DFT results

| compound | space group | case | theory | remark | result | experiment |
|---|---|---|---|---|---|---|
| ZrSiO4 | P-3m1, #164 | - | DFT-PBEsol | - | enthalpy of formation -2.9 eV/atom | ZrSiO4 (phase not stated): formation enthalpy -3.5 eV/atom (298 K) |
| palladosilicide (Pd2Si) | - | - | PET-MAD-S 1.6 (machine-learned potential) | - | atomic volume 14 A^3/atom | volume 13.94 Å³/atom (diffraction) |
| Co2Cu | P-3m1 | +2% biaxial strain in the (0001) plane | DFT-PBEsol | doubtful | E_strain 10.97 meV per atom | - |
| Zn2NI | P3m1 | - | vdW-DF-cx | without LO-TO splitting | maximum zone-center phonon frequency (no LO-TO splitting) 578 cm^-1 | - |
| ZrSiC2 | P3m1, #156 | - | DFT-PBE | - | hole eff. mass (directional harmonic avg.) 1.126 m_0 | - |
| HfSSe | - | 2D form | rSCAN | - | hole eff. mass (directional harmonic avg.) 0.226 m_0 | - |
| KLaTi2O6 | Amm2 | - | DFT-PBE | - | atomic volume 12 A^3/atom | - |
| SnSiN2O | Cc, #9 | - | DFT-PBE | without LO-TO splitting | maximum zone-center phonon frequency (no LO-TO splitting) 931 cm^-1 | - |
| Pd2Ru2GeSi | P-6m2 | - | DFT-PBEsol | - | crystallographic density Dx 10.41 g/cm3; mean nearest-neighbour distance 2.499 Å; length of lattice vector a 4.170 Å; c 5.463 Å; average distance from the Ru site to its 14 nearest neighbors 2.763 Å | - |
| Li3VO4 | Pnma, #62 | uniaxially strained by -3% along [001] | DFT-PBEsol | - | E_strain 1.749 meV per atom; stress along the uniaxial loading direction (positive for tension) -1.392 GPa | - |
| RhCo | P-6m2, #187 | (0001) in-plane biaxial strain of +2% | DFT (LDA) | - | N(E) within ~0.2 eV of EF 1.146 states/eV per atom; average band velocity magnitude at EF 3.429 10⁵ m/s; spin polarization ratio near the Fermi energy -9.20 %; highest spin moment of any atom 1.879 μ_B | - |
| CdZnTe2 | R3m | +3.6% shear strain between [1-100] and [0001] | DFT-PBEsol | - | mean nearest-neighbour distance 2.677 Å; minimum first-shell coordination distance d_min of Te 2.630 Å; distance from tellurium to the furthest atom in its first coordination sphere 2.801 Å | - |
| Si2GeO6 | C222, #21 | (100) in-plane biaxial strain of -1.2% | DFT-PBEsol | - | electron effective mass m* 0.55 m_0 | - |
| cubic Laves phase NaAu2 | - | at a pressure of 10 GPa | DFT-PBEsol | - | length of lattice vector a 7.610 Å; crystallographic density Dx 12.57 g/cm3; mean nearest-neighbour distance 2.845 Å; minimum first-shell coordination distance d_min of Au 2.690 Å; distance from gold to the furthest atom in its first coordination sphere 2.690 Å; change in cell volume -8.578 % | NaAu2 (C15 (Cu2Mg type), Fd-3m) at ambient pressure: a = 7.79 Å |
| Fe2PtNi2 | R-3m, #166 | - | MACE-MPA-0 (machine-learned potential) | - | enthalpy of formation 0.0 eV/atom | - |
| TiVC2 | R-3m, #166 | - | DFT-r2SCAN | - | N(E) within ~0.2 eV of EF 0.409 states/eV per atom; average band velocity magnitude at EF 4.261 10⁵ m/s | - |
| V2O5 | I4/mmm | - | CHGNet 0.3.0 (machine-learned potential) | - | atomic volume 16 A^3/atom | V2O5 (Pmmn): volume 12.65 Å³/atom (diffraction) |
| WV6N7 | R-3, #148 | - | DFT-PBEsol | - | N(E) within ~0.4 eV of EF 0.681 states/eV per atom | - |
| Mo4SSe3Te4 | P3m1, #156 | - | PET-OMat-S+D3(BJ) (machine-learned potential) | - | enthalpy of formation -0.5 eV/atom | - |
| Zn2STe | R3m | +1.6% biaxial strain in the (0001) plane | Stillinger-Weber (force field) | - | E_strain 7.370 meV per atom; mean in-plane stress (negative in compression) 2.891 GPa | - |
| BaSc2Zr | P-6m2, #187 | - | DFT-PBEsol | - | atomic volume 28 A^3/atom | - |
| YSc2N3 | I4/mmm, #139 | - | LAK | doubtful | electron effective mass m* 0.27 m_0 | - |
| VCrB7C | Pm, #6 | - | DFT-PBEsol | - | N(E) within ~0.2 eV of EF 0.116 states/eV per atom | - |
| Nb4As3P | C2 | - | PET-MAD-S 1.6+D3(BJ) (machine-learned potential) | - | lowest zone-center optical phonon frequency (negative if imaginary) 124.6 cm^-1 | - |
| corundum-type Rh2O3 | - | at a pressure of 1.5 GPa | vdW-DF2 | - | computed smallest valence-to-conduction band gap at the same k-point 1.031 eV | Rh2O3 (III, Pbca) at ambient pressure: band gap 1.2 eV |
| rutile SnO2 | P42/mnm | -1.6% biaxial strain in the (001) plane | revTPSS | - | atomic volume 12 A^3/atom | unstrained SnO2 (P42/mnm): volume 11.92 Å³/atom (diffraction) |
| L10 AuCu | - | (001) in-plane biaxial strain of +2% | DFT-PBE | - | N(E) within ~0.2 eV of EF 0.314 states/eV per atom; average band velocity magnitude at EF 11.45 10⁵ m/s | - |
| Sr2BrI3 | P3m1, #156 | - | DFT (LDA) | - | computed smallest valence-to-conduction band gap at the same k-point 3.629 eV | - |
| Sr2HfGeO6 | Fm-3m, #225 | - | DFT-r2SCAN | doubtful | hole eff. mass (directional harmonic avg.) 1.161 m_0 | - |
| Fe2IrPd | P4/mmm, #123 | (001) in-plane biaxial strain of +1.6% | RPBE | doubtful: the average over energy may be far from the value at the Fermi level itself, and can even change the other way | N(E) within ~0.4 eV of EF 0.751 states/eV per atom | - |
| MnCo3 | Pm-3m, #221 | lattice parameters set to IrCo3 values | DFT-PBE | - | N(E) within ~0.2 eV of EF 1.594 states/eV per atom; average band velocity magnitude at EF 2.394 10⁵ m/s; spin polarization ratio near the Fermi energy -21.86 % | - |
| PbSiC2 | P3m1, #156 | - | DFT (LDA) | - | enthalpy of formation 0.8 eV/atom | - |